Simulation summary

r²SCAN gives Cd4Hg2Se4TeS (Cm, monoclinic) an atomic volume of 29.4 A^3/atom.
In experiments on unstrained BaAl2O4 (P6322), the volume is 14.82 Å³/atom (diffraction). rigid-ion Morse (force field) gives BaAl2O4 (C2) (-1.2% uniaxial strain along [001]) an atomic volume of 14.6 A^3/atom.
HSE predicts that Ta5Cr (P4/mmm, tetragonal) has an atomic volume of 17.0 A^3/atom.
HSE06+D3(BJ) predicts that Ti2S3Se (P-3m1, trigonal) has an atomic volume of 18.5 A^3/atom.
HSE gives BaPdSb2 (Cmcm) an atomic volume of 28.1 A^3/atom.
PET-OMat-S (machine-learned potential) predicts that YCrO3 (R-3c, rhombohedral) (remark: not the ground state) has an atomic volume of 11.4 A^3/atom.
PET-OMat-S (machine-learned potential) predicts that Nb3Ru6MnFe2 (Immm, orthorhombic) has an atomic volume of 14.9 A^3/atom.
MACE-MPA-0 (machine-learned potential) predicts that RbAu2PS4 (I222) has an atomic volume of 28.1 A^3/atom.